First-principles data

Zr2Mo2C3Si (space group Imm2) by PET-MAD-S 1.6 (machine-learned potential) => volume per atom 13.2 Å³/atom
InGaN2 (space group P3m1), under uniaxial strain of -2% in the [0001] direction by r2SCAN-L => volume per atom 13.5 Å³/atom
TaTiMo2 (space group C2/m) by r2SCAN => volume per atom 16.3 Å³/atom
Y2Sc3N5 (space group C2/m) by PET-MAD-S 1.6 (machine-learned potential) => volume per atom 12.7 Å³/atom
L12-ordered AgCu3 by PET-OMAD-S (machine-learned potential) => volume per atom 12.7 Å³/atom
AuAg2In (space group F222) by SevenNet-0 (machine-learned potential) => volume per atom 19.0 Å³/atom
Pt3Cd2 (space group P-3m1) by r2SCAN+SOC => volume per atom 16.6 Å³/atom
Ba2CoAgC (space group P4/mmm), under an applied pressure of 6 GPa by r2SCAN => volume per atom 22.7 Å³/atom
Cd3ZnSe3Te (space group Cm), under an applied pressure of 1.5 GPa by HSE06 => volume per atom 28.1 Å³/atom
Ta3In (space group P4/mmm), under biaxial strain of +2.4% in the (100) plane by PBEsol => volume per atom 18.8 Å³/atom
CdHgZn2Se4 (space group I-4) by MACE-MPA-0+D3(BJ) (machine-learned potential) => volume per atom 25.8 Å³/atom
BiPO4 (space group Cmcm), under an applied pressure of 2 GPa by r2SCAN => volume per atom 13.1 Å³/atom [measured: BiPO4 (P21/m) at ambient pressure: volume 13.44 Å³/atom (diffraction)]
ZrMoPt4 (space group Pmmm) by PBEsol => volume per atom 15.7 Å³/atom
Ag2Sc2SSe3 (space group C2) by HSE06 => volume per atom 27.0 Å³/atom
RbHS (space group P21/m) by PBEsol => volume per atom 25.5 Å³/atom
CuIn5 (space group P4/mmm) by PBEsol => volume per atom 22.5 Å³/atom
Li2Ca4PNSe2 (space group I4/mmm) by r2SCAN => volume per atom 21.8 Å³/atom
C2GeSi (space group P3m1) by PBEsol => volume per atom 11.9 Å³/atom
Ba2SrO3 (space group Immm), under uniaxial strain of -3% in the [010] direction by PBEsol => volume per atom 19.1 Å³/atom
IrGe2 (space group I4/mcm) by PBEsol => volume per atom 15.7 Å³/atom
Mg3SSeTe (space group Imm2) by WC => volume per atom 27.6 Å³/atom
CsClF6 (space group R-3) by r2SCAN => volume per atom 17.2 Å³/atom
NbTe (space group P-6m2) by vdW-DF-cx => volume per atom 21.3 Å³/atom
TiVC (space group I41md) by optB86b-vdW => volume per atom 11.8 Å³/atom
TiRhNi2 (space group P4/mmm) by MACE-MPA-0 (machine-learned potential) => volume per atom 12.8 Å³/atom
TaAgPtZn (space group I-4m2) by PET-OMat-S (machine-learned potential) => volume per atom 16.3 Å³/atom
LuAl2Si2 (space group P-3m1) by HSE06 => volume per atom 19.4 Å³/atom
W (space group Pm-3n) by r2SCAN => volume per atom 16.1 Å³/atom [measured: volume 16.42 Å³/atom (diffraction)]
Hg2Zn3STe4 (space group R3m) by r2SCAN+rVV10 => volume per atom 28.8 Å³/atom
MgPtCuSn (space group F-43m) by HSE06 => volume per atom 16.5 Å³/atom
Sn3Ge (space group P-4m2) by PET-MAD-S 1.6 (machine-learned potential) => volume per atom 32.3 Å³/atom
In2Ga2AlP5 (space group Imm2) by PBEsol => volume per atom 22.1 Å³/atom